Simulation summary

Task: estimate the MACE-MPA-0+D3(BJ) (machine-learned potential) result for 2H-SSeW.
Answer: volume 19.5 Å³ per atom

Task: estimate the EAM (force field) result for Ag2CuAl2 (R3m).
Answer: volume 16.0 Å³ per atom

Q: What does LDA give for WSe3 (Pm-3m)?
A: The volume is 28.6 Å³ per atom.

Task: estimate the PET-OMat-S (machine-learned potential) result for As<sub>4</sub>Hf<sub>3</sub> (I-43d).
Answer: volume 19.3 Å³ per atom

Task: estimate the PBE result for Li<sub>5</sub>O<sub>5</sub>Sb (C2/m) (+1.5% [001] uniaxial strain).
Answer: volume 10.5 Å³ per atom
Experiment gives unstrained Li5O5Sb (C2/m) a volume of 9.64 Å³/atom (diffraction).

Task: estimate the MACE-MPA-0 (machine-learned potential) result for SiO2 (C2/c) (-1.6% biaxial strain in the (010) plane).
Answer: volume 15.2 Å³ per atom
Measurements on unstrained SiO2 (C2/c) find a volume of 17.22 Å³/atom (diffraction).

Q: What does PET-OMat-S+D3(BJ) (machine-learned potential) give for monoclinic Li<sub>6</sub>S<sub>2</sub>HBr (C2, no. 5)?
A: The volume is 16.3 Å³ per atom.

Q: What does vdW-DF-C09 give for CdCl2-type NiCl2 (R-3m) (-2% biaxial strain in the (0001) plane)?
A: The volume is 18.3 Å³ per atom.
In experiments on unstrained NiCl2 (R-3m), the volume is 20.31 Å³/atom (diffraction).